HSE06+D3 run on orthorhombic caesium lead bromide (remark: of the electrons alone, at long wavelengths) finished: index of refraction = 2.00, birefringence = 0.0518
DFT-PBE run on CeCoIn5 (P4/mmm) finished: shear modulus (isotropic average) = 39.3 GPa, E (polycrystalline average) = 98.4 GPa, Poisson's ratio (polycrystalline average) = 0.251, elastic stiffness coefficient c11 = 120 GPa, elastic stiffness coefficient c12 = 35.7 GPa, elastic stiffness coefficient c13 = 40.3 GPa
AM05 run on EuMnO3 (Pnma) finished: net magnetic moment μ = 0.64 μB per atom
DFT-PBEsol run on barium manganese trioxide (BaMnO3) (P63mc) finished: volume = 13.1 Å³ per atom [experiment: BaMnO3 (P63/mmc): volume = 13.03 Å³/atom (diffraction)]
AM05 run on EuLi2GeS4 (I-42m) finished: Eu spin magnetic moment ms = 6.78 μ_B
optB88-vdW run on B4C (Cm) finished: E_f = -0.13 eV/atom [experiment: B4C (R-3m): formation enthalpy = -0.148 eV/atom (298 K)]
DFT-PBE run on CrB-type yttrium monosilicide finished: volume = 21.7 Å³ per atom
revPBE+D3 run on neodymium(III) phosphate (NdPO4) (P21/c) finished: ion-clamped dielectric constant = 3.51
r2SCANh run on zinc-blende GaP (F-43m) finished: lattice parameter a = 5.448 angstrom [experiment: a = 5.451 Å (zincblende, 300 K)]
optB86b-vdW run on monoclinic potassium lutetium double tungstate finished: calculated band gap = 3.49 eV
DFT (LDA) run on scandium orthoaluminate perovskite (Pnma) finished: elastic stiffness coefficient c33 = 412 GPa, elastic stiffness coefficient c44 = 125 GPa, elastic stiffness coefficient c66 = 169 GPa
r2SCANh run on rock-salt MnO (Fm-3m) (remark: without LO-TO splitting) finished: ω_max(Γ) = 255 1/cm [experiment: highest zone-centre phonon = 267 cm⁻¹ (295 K, infrared reflectivity)]
HSEsol run on CuSiO3·H2O (R-3) finished: volume = 9.7 Å³ per atom [experiment: volume = 9.34 Å³/atom (diffraction)]
r2SCANh run on Cd4P2I3 (Pbca) finished: calculated Eg (direct) = 2.47 eV
PBE0 run on rock-salt columbium carbide (Fm-3m) finished: lattice parameter a = 4.452 angstrom [experiment: a = 4.47 Å (face centered cubic)]
optB88-vdW run on Ta2K3AsS11 (Cc) finished: E_f = -0.94 eV/atom
RPBE run on Bi4Si3O12 (I-43d) finished: lattice parameter a = 10.634 angstrom [experiment: a = 10.3 Å (eulytite, neutron diffraction)]
B3LYP run on monoclinic Cu2GeS3 (Cc) finished: volume = 19.7 Å³ per atom
DFT (LDA) run on body-centered cubic columbium finished: bulk modulus = 192 GPa [experiment: bulk modulus = 163.78 GPa (298 K)]
PBE0 run on Pb2RbBr5 (I4/mcm) finished: E_f = -1.26 eV/atom
revPBE+D3 run on 9R-barium ruthenium trioxide (R-3m) finished: E_f = -1.76 eV/atom
B3LYP run on CdMg3 (P63/mmc) finished: E_f = -0.09 eV/atom [experiment: formation enthalpy = -22.6 kJ/mol for CdMg3 (298 K)]
r2SCANh run on cubic double perovskite TaYbBa2O6 finished: Yb spin magnetic moment ms = 0.98 μ_B
BLYP run on double perovskite TaAlCa2O6 finished: E_f = -3.22 eV/atom
rVV10 run on antifluorite diberyllium carbide finished: E_f = -0.19 eV/atom [experiment: formation enthalpy = -117.2 kJ/mol, or -0.4049 eV/atom (298 K)]
r2SCANh run on orthorhombic plumbous chloride, on the r2SCAN+rVV10 structure finished: calculated band gap = 4.90 eV [experiment: band gap = 4.88 eV (orthorhombic, 298 K)]
DFT-PBEsol run on MgCr2O4 (Fd-3m) finished: Cr spin magnetic moment ms = 2.29 μ_B [experiment: ordered moment = 2.63 μB (for Cr, 4.2 K)]
vdW-DF-cx run on CuDyGe (P63mc) finished: E_f = -0.75 eV/atom
DFT-HSE06 run on zircon-type terbium orthovanadate (remark: 4f levels left out) finished: calculated band gap = 4.59 eV
vdW-DF3-opt2 run on naquite (iron monosilicide) finished: net magnetic moment μ = 0.00 μB per atom [experiment: FeSi (phase not stated): saturation moment per atom = 0.1 μB (5 K, disordered alloy, per Fe atom, magnetisation measurements)]
AM05 run on InSmBa2Te5 (Cmc21) finished: E_f = -1.29 eV/atom
revPBE+D3 run on zinc-blende aluminium arsenide finished: maximum Gamma-point phonon wavenumber with the LO-TO correction = 403 1/cm, ωLO(Γ) = 403 1/cm [experiment: zone-centre LO phonon = 404 cm⁻¹ (300 K)]